First-principles data

When KNa2Mn2F7 (I4/mmm) is calculated with PBE+U, the highest spin magnetic moment among all atomic sites is 4.650 μ_B.

We ran BLYP on ordered MnSe0.5Te0.5 (P-6m2) (+0.5% biaxial strain in the (11-20) plane) and found that its highest spin magnetic moment among all atomic sites is 3.933 μ_B.

We ran GGA-PBE on Mg4NiZnGe2 (P-3m1) and found that its highest spin magnetic moment among all atomic sites is 0.000 μ_B.

When AgCoMnF6 (P321) is calculated with PBE+U, the highest spin magnetic moment among all atomic sites is 4.080 μ_B.

When Li5CoOF5 (Cmmm) is calculated with PBE+U, the highest spin magnetic moment among all atomic sites is 2.750 μ_B.

We ran r²SCAN on MnSe (R-3m) and found that its highest spin magnetic moment among all atomic sites is 4.299 μ_B.

When Ba2CuFe2O5 (Immm) is calculated with r²SCAN, the highest spin magnetic moment among all atomic sites is 3.610 μ_B.

When GdB6 (Pm-3m) is calculated with GGA-PBEsol, the highest spin magnetic moment among all atomic sites is 6.713 μ_B. In the lab, GdB6 (Pm-3m) shows an ordered moment of 6.9 μB (for Gd, neutron diffraction).

We ran PBE+U on TiVO4 (Pmn2_1) and found that its highest spin magnetic moment among all atomic sites is 1.000 μ_B.

When Ag2CoP2O7 (C2/c) is calculated with r²SCAN, the highest spin magnetic moment among all atomic sites is 2.710 μ_B.

We ran HSE on Pb2TiRuO6 (I4/m) (-1.6% uniaxial strain along [001]) and found that its highest spin magnetic moment among all atomic sites is 1.139 μ_B.

We ran WC on Gd2O3 (P-4m2) and found that its highest spin magnetic moment among all atomic sites is 6.882 μ_B.

We ran GGA-PBE on Mg2MnGaAl2 (C2/m) and found that its highest spin magnetic moment among all atomic sites is 2.000 μ_B.

We ran HSEsol on SnReTe4 (P-6m2) (at 3 GPa) and found that its highest spin magnetic moment among all atomic sites is 0.682 μ_B.

When NiZnMn4O8 (C2/m) is calculated with r²SCAN, the highest spin magnetic moment among all atomic sites is 3.800 μ_B.

We ran GGA-PBE on Rb2KCrF6 (Fm-3m) and found that its highest spin magnetic moment among all atomic sites is 2.384 μ_B.

We ran vdW-DF-cx on CsTiCl3 (P6_3/mmc) (-1% biaxial strain in the (0001) plane) (remark: doubtful: the k-mesh, or the interpolation on it, may be too coarse) and found that its highest spin magnetic moment among all atomic sites is 0.981 μ_B.

When Li2Co3VO8 (R-3m) is calculated with r²SCAN, the highest spin magnetic moment among all atomic sites is 0.000 μ_B.

When MgNiO2 (R-3m) (+2.4% biaxial strain in the (0001) plane, other dimensions held) is calculated with GGA-PBEsol, the highest spin magnetic moment among all atomic sites is 1.514 μ_B, the strain energy is 13.34 meV per atom and the average in-plane stress (tensile positive) is 9.729 GPa.

When lacunar spinel V4GaSe8 (F-43m) is calculated with HSE, the highest spin magnetic moment among all atomic sites is 1.535 μ_B.

We ran vdW-DF-cx on PbMnCl6 (Pmma) and found that its highest spin magnetic moment among all atomic sites is 3.729 μ_B.

When SrFeO2 (P4/mmm) (spins alternating (100) planes) is calculated with DFT-LDA, the highest spin magnetic moment among all atomic sites is 2.210 μ_B and the total energy with respect to the ferromagnetically initialised solution is 110.5 meV per Fe atom. Measurements on SrFeO2 (P4/mmm) find an ordered moment of 3.6 μB (for Fe, at 10 K, by neutron diffraction, on a powder).

When Y4NiCd (F-43m) is calculated with GGA-PBE, the highest spin magnetic moment among all atomic sites is 0.000 μ_B.

We ran HSE on Sr2TiRuO6 (I4/m) and found that its highest spin magnetic moment among all atomic sites is 1.185 μ_B.